Simulation summary

| crystal | space group | system | method | theoretical band gap Eg [eV] | lab value |
|---|---|---|---|---|---|
| monoclinic ZnMoO4 | P21/c | - | HSE06 hybrid DFT | 5.79 | ZnMoO4 (P2/c): optical gap 3.17 eV (at an unstated temperature, by optical absorption, on a powder of microcrystals) |
| rhombohedral RbLuSe2 | R-3m | - | r2SCANh | 2.84 | - |
| hexagonal TiSe | P-6m2 | in the unit cell of TiS | HSE06 hybrid DFT | 0.00 | - |
| orthorhombic TaMoRuPt | Pmmm | - | GGA-PBEsol | 0.00 | - |
| hexagonal ordered Li3As0.5P0.5 | P-6m2 | - | HSE06 hybrid DFT | 1.22 | - |
| monoclinic ordered Hf0.5Zr0.5O2 | Pc | (001) in-plane biaxial strain of +1% | HSE06 hybrid DFT | 5.49 | - |
| orthorhombic Ag2ZrSeTe2 | Cmc21 | - | r2SCAN meta-GGA | 0.32 | - |
| TaNb5As2P4 | Imm2 | -2% biaxial strain in the (001) plane | GGA-PBEsol | 0.00 | - |
| trigonal TiPt2Se6 | P-3m1 | 8 GPa | rev-vdW-DF2 | 0.00 | - |
| tetragonal NiZn8 | I4/mmm | in the unit cell of NiAg8 | DFT-LDA | 0.00 | - |
| LaNiO2 | P4/mmm | - | HSEsol | 0.00 | - |
| orthorhombic CuAl | Cmme | in the unit cell of AgAl | HSE06 hybrid DFT | 0.00 | unstrained CuAl (C2/m): band gap 0 eV (metallic, no gap) |
| orthorhombic Ta3Rh5 | Cmmm | - | HSE06 hybrid DFT | 0.00 | - |
| hexagonal ScTe | P63/mmc | 4.5 GPa | HSE06 hybrid DFT | 0.00 | - |
| orthorhombic ordered Zn0.5Cd0.5I2 | P2221 | in the unit cell of ZnCdAt4 | GGA-PBEsol | 2.58 | - |
| triclinic CH2N4 | P1 | - | HISS | 6.97 | - |
| tetragonal CdCuOS | P4/nmm | (100) in-plane biaxial strain of +0.75% | HSE06 hybrid DFT | 0.00 | - |
| tetragonal TaVWRu | P4mm | [110] axis strained by -4.5%, remaining dimensions unchanged | HSE06 hybrid DFT | 0.00 | - |
| trigonal CoAuCu | P3m1 | - | HISS | 0.00 | - |
| tetragonal CuCd2GaSe4 | I-4 | (110) in-plane biaxial strain of -1.2% | HSE06 hybrid DFT | 1.23 | - |
| monoclinic ordered CdS0.25Se0.75 | Pm | (001) in-plane biaxial strain of +0.8% | HLE17 | 1.58 | - |
| tetragonal ordered CdS0.6Te0.4 | I-4m2 | uniaxial [001] strain of -1.5% | GGA-PBEsol | 0.49 | CdS0.6Te0.4 (alloy): optical gap 1.54 eV (film, direct allowed transition, Tauc plot) |
| orthorhombic SrScAgS3 | Cmcm | - | HSE06 hybrid DFT | 2.31 | - |
| cubic Sr6AlFeO2 | Fm-3m | uniaxial [111] strain of -1.5% | DFT-LDA | 0.00 | - |
| orthorhombic Rb3AgO2 | Ibam | - | vdW-DF-cx | 1.58 | - |
| Cr3Si-type Nb3Si | - | +3% (001) biaxial strain, out-of-plane dimension fixed | HSE06 hybrid DFT | 0.00 | unstrained Nb3Si (Pm-3n): band gap 0 eV (a metal, no gap) |
| TiNb2Ru3 | P4/mmm | - | r2SCAN+SOC | 0.00 | - |
| cubic Li3Sb | - | (001) in-plane biaxial strain of +1% | HLE17 | 1.96 | unstrained Li3Sb (β, Fm-3m): band gap 1.25 eV |
| triclinic AuInTeSe | P1 | - | r2SCAN-L | 1.00 | - |
| tetragonal MgScNO | P4/mmm | uniaxial [001] strain of -2.4% | WC | 0.82 | - |
| rhombohedral Li3MoO3F3 | R3 | (0001) in-plane biaxial strain of -2% | r2SCAN+SOC | 4.44 | - |
| CaPbHf2O6 | Imm2 | - | HSE06 hybrid DFT | 4.48 | - |